Calculated properties

## Sc2HfZrN4 in P4/mmm, 2 + 2 superlattice
PBEsol results
mean atomic volume: 11 Å³/atom

## Ta-Nb-W compound Ta2NbW3 in R-3m
PBEsol results
θD^el: 309.7 K

## titanium antimonide Ti2Sb in P63/mmc
AM05 results
computed bandgap energy: 0.0 eV

## Mn-Co-Ga compound MnCo2Ga4 in P4/mmm
PBEsol results
mean atomic volume: 13 Å³/atom

## cobalt nickel silicide CoNiSi2 in P21/m, m/n superlattice, m = 1, n = 1
SOGGA results
D(E) averaged from about 0.4 eV below to about 0.4 eV above EF: 0.391 states/eV per atom

## Zr2PtCo3Si2Ge2 in Pm, m/n superlattice, m = 2, n = 2
MS0 results
remark: doubtful: it includes the strain energy of another functional's geometry
formation energy per atom: -0.7 eV per atom

## Ca2ZrSiO6 in P4/mmm, m/n superlattice, m = 1, n = 1
vdW-DF3-opt1 results
G_VRH: 104.6 GPa
Young's modulus E in the Hill approximation: 262.9 GPa
Voigt-Reuss-Hill Poisson ratio ν_VRH: 0.256
longitudinal sound speed in the polycrystalline material: 8.723 km s⁻¹
polycrystalline transverse sound velocity: 4.995 km s⁻¹
θD^el: 727.8 K

## 3R-NbSe2 in R3m
PBEsol+DMFT results
long-time d-shell moment in the paramagnet (maximum over sites): 0.283 μB
max. d-shell μ_inst: 1.713 μB
ratio of the quasiparticle effective mass to the band mass: 1.197

## Rh-Au-Cd-In compound RhAuCd2In2 in P4/mmm, m/n superlattice, m = 4, n = 4
r²SCAN results
mean atomic volume: 22 Å³/atom

## K2AlRhSeS3 in Cm, 1 + 1 superlattice
PBEsol results
mean atomic volume: 21 Å³/atom

## FePtCo2Pd8 in Pm
HSE06 results
D(E) averaged from about 0.4 eV below to about 0.4 eV above EF: 0.430 states/eV per atom
spin polarization P close to the Fermi level: -35.90 %
highest spin magnetic moment among all atomic sites: 3.603 μB

## Y-Au-Pb compound Y2AuPb in P21/m
r²SCAN results
average distance from Au to its 9 nearest neighbors: 3.124 Å

## Ba-Pt-Pd-Au compound Ba3PtPd4Au4 in P2, m/n superlattice, m = 2, n = 2
HSE06 results
mean atomic volume: 22 Å³/atom

## titanium sulfide Ti3S in Cmcm
r²SCAN results
a-axis lattice constant: 3.342 Å
lattice constant b: 9.343 Å
unit-cell parameter c: 7.687 Å
mass per unit volume: 4.861 g/cm^3
avg. NN distance rNN: 2.491 Å
average distance from S to its 9 nearest neighbors: 2.536 Å

## Ti-Co-Cu-Ga compound TiCo2CuGa2 in Amm2
r²SCAN results
formation energy per atom: -0.2 eV per atom

## BaSrMg2P2H2 in P3m1, m/n superlattice, m = 2, n = 2
LDA results
computed bandgap energy: 1.5 eV

## Mn2CoNiSi2 in P21/c, 2 + 2 superlattice
r²SCAN results
magnetic moment per atom: 1.1 μB per atom

## Sr-Pb compound SrPb2 in P-3m1
r²SCAN results
mean atomic volume: 35 Å³/atom

## Sn in P6/mmm
PET-OMat-S (machine-learned potential) results
mean atomic volume: 28 Å³/atom
lab value: Sn (I41/amd): volume = 27.05 Å³/atom (diffraction)

## Mo2Pd3Au3 in Pmmn, 2 + 2 superlattice
PBEsol results
mass per unit volume: 14.80 g/cm^3
avg. NN distance rNN: 2.729 Å
a-axis lattice constant: 3.937 Å
lattice constant b: 7.963 Å
unit-cell parameter c: 7.891 Å
average distance from Au to its 12 nearest neighbors: 2.829 Å

## TaMoCr2C2 in Pm
RPA@r2SCAN results
formation energy per atom: -0.2 eV per atom

## hafnium tantalum niobium silicide Hf2TaNbSi2 in Pma2, m/n superlattice, m = 1, n = 1
TM results
computed bandgap energy: 0.0 eV

## Ti3Sn in Pm-3m
TPSS results
D(E) averaged from about 0.4 eV below to about 0.4 eV above EF: 1.493 states/eV per atom

## L10 CoPt in P4/mmm
PET-OMat-S (machine-learned potential) results
mean atomic volume: 13 Å³/atom
lab value: volume = 13.34 Å³/atom (diffraction)